Task: estimate the MS2 result for LaRuZn4 (space group F-43m).
Answer: average volume per atom 16.3 Å3/atom

Q: What does DFT-r2SCAN give for PdAu2AgIn2 (space group R3m)?
A: The average volume per atom is 21.3 Å3/atom.

Task: estimate the DFT-PBEsol result for BaFe4O7 (space group P63/m) (+2.25% axial strain in the [1-100] direction) (remark: not the ground state; doubtful).
Answer: average volume per atom 12.2 Å3/atom
In experiments on unstrained BaFe4O7 (P63/m), the volume is 13.27 Å³/atom (diffraction).

Task: estimate the PET-MAD-S 1.6 (machine-learned potential) result for MgZnSe2 (space group Pmn21).
Answer: average volume per atom 24.5 Å3/atom

Q: What does DFT-PBEsol give for Zr4HfCrN6 (space group C2/m)?
A: The average volume per atom is 12.5 Å3/atom.

Q: What does optB88-vdW give for SrHOCl (space group C2/m)?
A: The average volume per atom is 18.6 Å3/atom.

Q: What does SevenNet-0 (machine-learned potential) give for Ti4AlSn (space group P-6m2)?
A: The average volume per atom is 17.6 Å3/atom.

Q: What does DFT-PBEsol give for ZrCu3S4 (space group P-43m) (-1% biaxial strain in the (001) plane)?
A: The average volume per atom is 20.0 Å3/atom.